Compound & Symmetry & Functional & Remark & Result & expt. \\
\hline
Cu$_{2}$CdSiTeSe$_{3}$ & Cm & HSE06 & - & calculated smallest direct gap 1.42 eV & - \\
ZnSe & P6$_{3}$mc & HSE06 & - & calculated smallest direct gap 2.49 eV & ZnSe (F-43m): band gap = 2.8 eV (bulk) \\
Ba$_{3}$La$_{4}$O$_{9}$ & Cc & HSE06 & - & calculated smallest direct gap 5.09 eV & - \\
rhombohedral SbSiTe3 & R-3 & HSE06 & - & calculated smallest direct gap 1.33 eV; calculated band gap including spin-orbit coupling 0.96 eV; ρ 5.07 g/cm^3; formation energy with respect to competing phases -11 meV atom⁻¹ & band gap = 0.6 eV (powder, optical absorption edge) \\
Hf$_{3}$GeO$_{8}$ & I$\bar{4}$2m & HSE06 & - & calculated smallest direct gap 6.57 eV & - \\
calcite-type InBO3 & R-3c & r2SCANh & - & calculated smallest direct gap 5.06 eV; ρ 5.54 g/cm^3; formation energy with respect to competing phases -96 meV atom⁻¹ & - \\
TbTaO4 & I41/a & HSE06 & 4f levels left out & calculated smallest direct gap 6.39 eV & TbTaO4 (C2/c): band gap = 4.0 eV (optical transmittance) \\
SnNb$_{2}$Si(PO$_{4}$)$_{6}$ & R3 & r2SCANh & - & calculated smallest direct gap 4.70 eV; calculated band gap including spin-orbit coupling 4.67 eV; ρ 3.35 g/cm^3; formation energy with respect to competing phases -6 meV atom⁻¹ & - \\